Calculated properties

InScTl$_{2}$Se$_{4}$ in #121; r2SCAN+rVV10; density 6.63 g/cm^3; decomposition energy ΔE$_{d}$ (compound minus competing phases) 89 meV atom⁻¹; atomization energy per atom 3.77 eV/atom
PdPbCs$_{2}$Cl$_{6}$ in #225; r2SCAN+rVV10; enthalpy of formation -1.6 eV/atom
CoFeVO4 in Pm; r2SCAN+U; highest magnetic moment on any atom 3.94 μ_B; magnetisation μ$_{0M}$ 0.00 T; E(lowest non-FM order) − E(FM) -120 meV per magnetic atom
Ti2NiCu in Pmm2; r2SCAN; cell volume per atom 14 Å³ per atom
Cd$_{2}$CaP$_{2}$ in #164; PBEsol; density 5.02 g/cm^3 [lab value: density 4.87 g/cm³ (CaAl2Si2 type, X-ray density, X-ray diffraction)]
IrUGe in #189; r2SCAN; density 14.93 g/cm^3; atomization energy per atom 6.12 eV/atom; Fermi-level density of states 0.716 per eV per atom
Mn$_{2}$O$_{5}$P in #15; HSE06; cell volume per atom 11 Å³ per atom
BPH$_{2}$F$_{6}$ in #1; r2SCAN+D4; density 2.27 g/cm^3; decomposition energy ΔE$_{d}$ (compound minus competing phases) -4 meV atom⁻¹
calcium metastannate in #148; HSE06; cell volume per atom 13 Å³ per atom [lab value: volume 13.29 Å³/atom (diffraction)]
OsNpUB$_{6}$ in #55; r2SCAN; cell volume per atom 11 Å³ per atom
Rh$_{3}$Li$_{5}$O$_{8}$ in #166, double counting: following, kelvin: 600; PBEsol+DMFT at 600 K; DMFT magnetic-ion character of the band-edge states (lesser of the two edge values, 0 if there is no gap or a broad band defines it) 0.0 %
LaGa2Ge2 in P-3m1; r2SCAN; magnetic moment per atom 0.0 μB/atom